Computed values

Mn3Rh in No. 221 ((001) plane strained biaxially by +2.25%) was studied in optB88-vdW, where its lowest zone-center optical phonon frequency (negative if imaginary) equals 38.07 cm^-1.
KLuSe2 in P-3m1 (-1% biaxial strain in the (10-10) plane) was studied in r2SCAN, where its energy relative to the unstrained structure equals 1.574 meV atom⁻¹ and its ⟨σ_∥⟩ (tension positive) equals -0.906 GPa.
Within optB86b-vdW, Ag2HgSnSe4 in No. 121 is found to have an atomic volume of 28.3 Å^3/atom. In experiments on Ag2HgSnSe4 (Pmn21), the volume is 27.13 Å³/atom (diffraction).
Within HSE06, magnesium germanium nitride (MgGeN2) in No. 160 (+0.5% axial strain in the [0001] direction) is found to have an atomic volume of 11.9 Å^3/atom.